Simulation summary

Formula & Space group & Case & Functional & Remark & Result & experimental value \\
\hline
CdAl & R-3m & (10-10) surface, 4.3 Å film & DFT-PBEsol & - & surface energy 0.76 J/m² & - \\
HfSnS4 & C2/m & sheet, 1 layer & vdW-DF-cx & - & electron affinity 6.33 eV & - \\
intermetallic Ti$_2$CuAl & P4/mmm, #123 & - & PET-MAD-S 1.6 (machine-learned potential) & - & shear modulus (Hill average) 62.42 GPa; Young's modulus (Hill average) 159.1 GPa; elastic constant C11 179.5 GPa; elastic constant C12 73.68 GPa; elastic constant C13 92.97 GPa; elastic constant C33 183.1 GPa & - \\
AgAlTe$_2$ (silver aluminum telluride) & R$\bar{3}$m, #166 & - & DFT (LDA) & - & density of states within about 0.4 eV of the Fermi level 0.315 states/eV per atom & - \\
TaNiSi (tantalum nickel silicide) & F$\bar{4}$3m, #216 & neutral Si$_\text{Ni}$ center, 24-site supercell, all Δμ = 0 relative to the elemental phases & DFT-PBE & doubtful: it includes the strain energy of another functional's geometry & formation energy 2.56 eV & - \\
fergusonite yttrium niobate & - & neutral V$_\text{Y}$ center, 24 atoms per supercell & HSE06+D3(BJ)-ATM & - & calculated widest gap near the Fermi level 2.255 eV; calculated gap between filled and empty levels 1.346 eV; net spin moment of the cell 3 μB; largest spin moment on one atom 0.644 μB & YNbO4 (C2/c): optical gap = 4.4 eV (at an unstated temperature, from Tauc plots of transmittance, on a single crystal) \\
Pt3TeSe5 & P3m1 & - & DFT-r2SCAN & doubtful: it includes the strain energy of another functional's geometry & formation energy -0.43 eV per atom & - \\
IrCo3Ru2 & P-3m1 & (10-10) surface, 4.5 Å film & DFT-PBEsol & - & mean distance to the nearest neighbour 2.426 Å; distance between the film's outermost nuclei 3.457 Å; shortest distance between two atoms 2.352 Å & - \\
MoSeTe & P$\bar{6}$m2, #187 & Bi$_\text{Te}$ center, 1/8 substitution & DFT-PBE & doubtful: it includes the strain energy of another functional's geometry & substitution energy 1.20 eV & - \\
BaSnGe$_2$ (barium tin germanide) & Cmcm, #63 & (001)-oriented surface, d$_{slab}$ = 10.4 Å & DFT-r2SCAN & - & calculated band gap 0.00 eV & - \\
rock-salt InP & Fm-3m & Cd substituting for In, 1 in 16 & DFT (LDA) & doubtful & density of states within about 0.4 eV of the Fermi level 0.505 states/eV per atom & - \\
intermetallic HfTi & C2, #5 & - & DFT-PBEsol & - & shortest distance between two atoms 2.803 Å & - \\
intermetallic CaPd$_5$ & P6/mmm, #191 & Sr$_\text{Ca}$ center, 1/6 substitution & DFT-PBE & - & density of states within about 0.4 eV of the Fermi level 0.818 states/eV per atom & - \\
baddeleyite-type TaNO(001) & - & d$_{slab}$ = 10.1 Å & BLYP & - & calculated smallest direct gap 1.861 eV & bulk TaNO (P21/c): smallest direct gap = 2.67 eV (powder, optical) \\
Zr$_2$NbN$_3$ (zirconium niobium nitride) & P$\bar{3}$m1, #164 & - & DFT-PBE & - & density of states within about 0.2 eV of the Fermi level 0.370 states/eV per atom & - \\
SnSi$_2$CGe$_2$(100) & Imm2, #44 & d$_{slab}$ = 3.6 Å & DFT (LDA) & - & surface energy 0.83 J/m² & - \\
intermetallic AuCuSn$_2$ & P$\bar{6}$m2, #187 & neutral Cu$_\text{Au}$ center, 32-site supercell, all Δμ = 0 relative to the elemental phases & MACE-MPA-0 (machine-learned potential) & - & formation energy 0.44 eV & - \\
VTaC$_2$ (vanadium tantalum carbide) & R$\bar{3}$m, #166 & (11$\bar{2}$0)-oriented surface, d$_{slab}$ = 6.2 Å & DFT-PBE & - & density of states within about 0.2 eV of the Fermi level 0.563 states/eV per atom & - \\
intermetallic NiFe & Fmmm, #69 & neutral Ni$_\text{Fe}$ center (next to 6 Fe and 6 Ni), nickel-rich, 32 atoms/cell & DFT-r2SCAN & doubtful: it includes the strain energy of another functional's geometry & formation energy -0.31 eV & - \\
InAl$_2$AsSb$_2$(11$\bar{2}$0) & P3m1, #156 & d$_{slab}$ = 6.6 Å & WC & - & electron affinity 4.74 eV & - \\
MgO & Fm-3m & neutral F interstitial, 54-atom cell & DFT-r2SCAN & - & largest shift of a host atom 0.797 Å & - \\
GeSn$_4$SiN$_8$ & Pm, #6 & - & DFT-PBEsol & - & volume 14.7 Å³ per atom & - \\
intermetallic Nb$_6$SnPb & Pm$\bar{3}$, #200 & In$_\text{Sn}$ center, 1/4 substitution & DFT-PBE & doubtful: it includes the strain energy of another functional's geometry & substitution energy 0.67 eV & - \\
MgY2C2 & P-6m2 & Ag substituting for Mg, 1 in 7 & DFT-r2SCAN & doubtful: it includes the strain energy of another functional's geometry & substitution energy 1.46 eV & - \\